UTeO5 (Pbcm): theory against experiment

Density. Measurements give 6.878 g/cm³ (schmitterite) and 6.916 g/cm³ (schmitterite, X-ray density from cell). Calculations give 7.61 g/cm³ with r2SCAN+rVV10.

Volume. Measurements give 15.30 Å³/atom (diffraction). Calculations give 13.9 Å³/atom with r2SCAN+rVV10.

Formation energy. Experiment gives -1605 kJ/mol, or -2.377 eV/atom (formation enthalpy, 298.15 K, National Bureau of Standards evaluation of thermochemical measurements). Calculations give -2.39 eV/atom with r2SCAN+rVV10.